According to HSE06, GeBi4Se7 (P-3m1, no. 164) has a calculated widest gap near the Fermi level of 0.883 eV and a calculated gap between filled and empty levels of 0.883 eV.
At the PBEsol level, Na2TiTeO6 (R3) shows a calculated widest gap near the Fermi level of 2.633 eV and a calculated gap between filled and empty levels of 2.633 eV.
According to HSE06+D3(BJ), As2S5 (C2/c, no. 15) has a calculated widest gap near the Fermi level of 2.211 eV and a calculated gap between filled and empty levels of 2.211 eV. Measurements on As2S5 (amorphous) find an optical gap of 2.2 eV (optical absorption edge).
According to TASK, AuAsS4 (P-1) has a calculated widest gap near the Fermi level of 1.423 eV and a calculated gap between filled and empty levels of 1.423 eV.
At the HSE06 level, a neutral missing Ge atom (site 1 of 5) in Sn3Ge5Se5Te3 (Pm, no. 6) (32-atom cell) (remark: doubtful: the cells may differ in a second way, such as a distortion that only some of them made, so their differences needn't come from the stated change) shows a calculated widest gap near the Fermi level of 0.295 eV.
According to HSE06, a Si-on-As substitution in chalcopyrite ZnGeAs2 (1 in 16) has a calculated widest gap near the Fermi level of 0.912 eV and a calculated gap between filled and empty levels of 0.000 eV. In the lab, undoped ZnGeAs2 (I-42d) shows a band gap of 1.15 eV.
At the LDA level, Tl4ZrTe4 (C2/m, no. 12) shows a calculated widest gap near the Fermi level of 0.323 eV and a calculated gap between filled and empty levels of 0.323 eV.
At the LC-ωPBE level, a Pb-on-Ge substitution in Be2Ge2PAs3 (C2, no. 5) (1 in 8) shows a calculated widest gap near the Fermi level of 5.395 eV and a calculated gap between filled and empty levels of 5.395 eV.
According to DD-r2SCANH, Sc3Ga3Al2N8 (Cmm2) has a calculated widest gap near the Fermi level of 4.193 eV and a calculated gap between filled and empty levels of 4.193 eV.
According to HSE06, chalcopyrite AgAlS2 (I-42d) has a calculated widest gap near the Fermi level of 3.171 eV and a calculated gap between filled and empty levels of 3.171 eV. Experiment gives it a band gap of 3.13 eV (chalcopyrite).
At the HSE06 level, a neutral missing S atom (site 3 of 6) in NaYP2S6 (P-1, no. 2) (40-atom cell) shows a calculated widest gap near the Fermi level of 3.428 eV and a calculated gap between filled and empty levels of 3.428 eV.
According to HSE06, a neutral Ga antisite on the In site in InGaSSe (Pmn2_1, no. 31) (32-atom cell) has a calculated widest gap near the Fermi level of 1.909 eV and a calculated gap between filled and empty levels of 1.909 eV.
According to HSE06, a Te-on-P substitution (next to 4 Al) in GaAl2P3 (P6_3mc, no. 186) (1 in 18) has a calculated widest gap near the Fermi level of 2.087 eV and a calculated gap between filled and empty levels of 0.000 eV.
At the HSE06+D3(BJ) level, an Al-on-As substitution in Sb2AsS2 (C2/m, no. 12) (1 in 6) shows a calculated widest gap near the Fermi level of 0.430 eV and a calculated gap between filled and empty levels of 0.430 eV.
According to B1WC, M'-YTaO4 (P2/c) has a calculated widest gap near the Fermi level of 5.560 eV and a calculated gap between filled and empty levels of 5.560 eV. Experiment gives it a band gap of 5.1 eV (powder, absorption edge and luminescence excitation).
At the B3LYP level, a S-on-Se substitution (next to 2 Cd and 2 Mg) in MgCd2SeTe2 (P1, no. 1) (1 in 6) shows a calculated widest gap near the Fermi level of 2.151 eV and a calculated gap between filled and empty levels of 2.151 eV.
According to HSE06, Sn2GeSi3N8 (C2/m, no. 12) has a calculated widest gap near the Fermi level of 2.310 eV and a calculated gap between filled and empty levels of 2.310 eV.
At the HISS level, an Ir-on-Co substitution (site 1 of 2) in Ca3Co2O6 (R-3c, no. 167) (1 in 8) (remark: doubtful) shows a calculated widest gap near the Fermi level of 2.084 eV. When Ca3Co2O6 (R-3c) is measured, the band gap is 1.35 eV (film, UV-visible absorption).
At the evGW0@PBEsol level, a neutral missing O atom (next to 1 As and 2 Co) in CoAsO4 (Pnc2, no. 30) (48-atom cell) shows a calculated widest gap near the Fermi level of 1.173 eV and a calculated gap between filled and empty levels of 1.173 eV.
At the HSE06 level, a neutral La vacancy in LaZn3N3 (P63/mmc) (42-atom cell) shows a calculated widest gap near the Fermi level of 1.748 eV, a calculated gap between filled and empty levels of 0.000 eV, a net spin moment of the cell of 1 μB and a largest spin moment on one atom of 0.199 μB.
According to LDA, InAl4P5 (I-4, no. 82) has a calculated widest gap near the Fermi level of 1.555 eV and a calculated gap between filled and empty levels of 1.555 eV.
At the DD-r2SCANH level, a Ca-on-Mg substitution (site 2 of 2) in Mg2ZnWO6 (R3, no. 146) (1 in 8) shows a calculated widest gap near the Fermi level of 5.476 eV and a calculated gap between filled and empty levels of 5.476 eV.
At the WC level, O3-LiCrO2 (remark: not the ground state) shows a calculated widest gap near the Fermi level of 0.931 eV and a calculated gap between filled and empty levels of 0.931 eV.
At the HISS level, a neutral H interstitial defect in Ca5CoO6 (C2/m, no. 12) (36-atom cell) (remark: doubtful) shows a calculated widest gap near the Fermi level of 3.330 eV.